Computed values

1. Sc6RuTe2 (space group P-62m): hybrid DFT (HSE06) D(E) averaged from about 0.2 eV below to about 0.2 eV above E_F 0.611 states/eV per atom
2. tetragonal Ni2AuAl (space group #123): DFT-PBEsol (remark: without LO-TO splitting) highest phonon wavenumber at q = 0 (without LO–TO splitting) 314 cm^-1
3. cubic Bi6In2N (space group #225): MACE-MPA-0 (machine-learned potential) B_0 57 GPa
4. 4H hexagonal elemental silver, -2% uniaxial strain along [11-20]: GFN1-xTB (tight binding) average volume per atom 19 A^3/atom; vs observed: unstrained Ag (P63/mmc): volume 18.04 Å³/atom (diffraction)
5. tetragonal HfV3 (space group #129): DFT (r2SCAN) D(E) averaged from about 0.2 eV below to about 0.2 eV above E_F 1.458 states/eV per atom
6. monoclinic Cd3Zn3SeTe5 (space group #10), at 6 GPa: MS-PBEl D(E) averaged from about 0.4 eV below to about 0.4 eV above E_F 0.355 states/eV per atom
7. trigonal GePbC2 (space group #156): rev-vdW-DF2 D(E) averaged from about 0.4 eV below to about 0.4 eV above E_F 0.129 states/eV per atom
8. Ge3Cl2Br4 (space group P-3m1): r²SCAN+rVV10 density 4.035 g cm⁻³, average nearest-neighbour interatomic distance 2.753 Å, length of lattice vector a 3.953 Å, unit cell dimension c 18.50 Å, mean distance between the germanium site and the 6 closest atoms 2.767 Å
9. orthorhombic ScAl2Ga2N5 (space group #44): vdW-DF-C09 calculated E_g (direct) 2.723 eV
10. LiSnCl3 (space group P1): GW (G0W0 from r²SCAN) calculated band gap 5.0 eV
11. orthorhombic GdCu2 (space group #74), +3% biaxial strain in the (001) plane: vdW-DF2 net spin moment 2.4 Bohr magnetons per atom
12. trigonal MgHg7S4Se4 (space group #156): PET-OMat-S (machine-learned potential) average volume per atom 28 A^3/atom
13. bcc elemental antimony, at 1 GPa: vdW-DF D(E) averaged from about 0.2 eV below to about 0.2 eV above E_F 0.694 states/eV per atom, mean carrier speed at the Fermi energy 12.95 10⁵ m/s
14. monoclinic Hf2Ti4AuSb (space group #6): DFT (r2SCAN) average volume per atom 18 A^3/atom
15. Pb4SSe2Te (space group Cccm): DFT (r2SCAN) E_form -0.6 eV/atom
16. monoclinic ZnTeSe4 (space group #13): AM05 average volume per atom 28 A^3/atom